Computed values

ZnMgCd3SeTe4 (C222)
functional: r2SCAN
formation energy: -0.7 eV per atom

Sn2Pb2Se3S (I4/mmm)
functional: LDA
formation energy: -0.5 eV per atom

LiPSe2 (Cc)
functional: PBE
formation energy: -0.5 eV per atom

iron platinum (P-6m2)
functional: MACE-MPA-0 (machine-learned potential)
formation energy: -0.1 eV per atom
experimental value: FePt (P4/mmm): formation enthalpy = -46 kJ/mol (high-temperature direct synthesis calorimetry)

GeO2 (C2221)
functional: PBE
formation energy: -1.5 eV per atom
experimental value: GeO2 (phase not stated): formation enthalpy = -580 kJ/mol (298 K)

SbBN2 (R3m)
functional: r2SCAN
formation energy: 0.4 eV per atom

Pt2VSe4Te2 (C2/m)
functional: PBE
remark: doubtful: it includes the strain energy of another functional's geometry
formation energy: -0.3 eV per atom

HfSi5N8 (Pm)
functional: r2SCAN
remark: doubtful
formation energy: -1.3 eV per atom

NbHfTa4C2N4 (P3m1)
functional: PBE
formation energy: -0.9 eV per atom

NiCuO2 (P4/mmm)
functional: LDA
remark: doubtful
formation energy: -0.7 eV per atom

Hg3MgO4 (Amm2)
functional: PBEsol
formation energy: -0.8 eV per atom

Ag2SeP (R-3m)
functional: PBE+D3
formation energy: 0.2 eV per atom

MoWSe3Te (P3m1)
functional: r2SCAN
remark: doubtful: it includes the strain energy of another functional's geometry
formation energy: -0.5 eV per atom

Sn2LaKO6 (Fm-3m)
functional: r2SCAN
formation energy: -2.3 eV per atom

hafnium(IV) silicate (P2)
functional: PBEsol
formation energy: -3.0 eV per atom
experimental value: HfSiO4 (hafnon (zircon structure), I41/amd): formation enthalpy = -3.5422 eV/atom (298 K, drop solution calorimetry)

Ni6CoMn (Pmm2)
functional: PBEsol
formation energy: 0.0 eV per atom